{"compound": "CsLuZn3Te5", "space_group": "R3m", "method": "r2SCAN meta-GGA", "average volume per atom [Å^3/atom]": 32}
{"compound": "AgCuF6", "space_group": "R-3", "method": "r2SCAN+rVV10", "average volume per atom [Å^3/atom]": 12}
{"compound": "Pd2Pb13Bi2", "space_group": "I4/mmm", "method": "r2SCAN meta-GGA", "average volume per atom [Å^3/atom]": 29}
{"compound": "Sc3SbTe3", "space_group": "P2_1/m", "method": "r2SCAN meta-GGA", "average volume per atom [Å^3/atom]": 29}
{"compound": "Li2BaSnSe4", "space_group": "I-42m", "method": "GGA-PBE", "average volume per atom [Å^3/atom]": 28}
{"compound": "SrCu3O4", "space_group": "Cmmm", "method": "r2SCAN meta-GGA", "average volume per atom [Å^3/atom]": 13}
{"compound": "NaMgSb", "space_group": "P63mc", "method": "r2SCAN meta-GGA", "average volume per atom [Å^3/atom]": 26, "experimental value": "NaMgSb (P4/nmm): volume = 27.57 Å³/atom (diffraction)"}
{"compound": "Tl2Mn(H2P2O7)2(O2)", "space_group": "C2/m", "method": "r2SCAN+U", "average volume per atom [Å^3/atom]": 13}